| compound | space group | system | method | result | measured |
|---|---|---|---|---|---|
| HfZr5O6 | P-6, no. 174 | - | PBEsol | DOS within ~0.4 eV of E_F 0.087 states/eV per atom | - |
| MgV2O4 | Imma, no. 74 | - | PBE | DOS within ~0.4 eV of E_F 0.425 states/eV per atom; spin polarisation near the Fermi level 92.39 %; largest local spin magnetic moment μ_spin 2.023 μ_B | MgV2O4 (tetragonally distorted spinel, I-4m2): ordered moment 0.47 μB (for V, neutron diffraction) |
| TaNbN2 | Pm, no. 6 | uniaxial ε_[100] = +2%, ε_⊥ = 0 | rev-vdW-DF2 | DOS within ~0.4 eV of E_F 0.139 states/eV per atom | - |
| Mn3SnN | R-3m, no. 166 | +2.4% equibiaxial strain in (0001), other strain components zero | LDA | DOS within ~0.4 eV of E_F 0.612 states/eV per atom; largest local spin magnetic moment μ_spin 3.142 μ_B | unstrained Mn3SnN (Pm-3m): ordered moment 2.5 μB (powder, for Mn, 250 K, neutron diffraction) |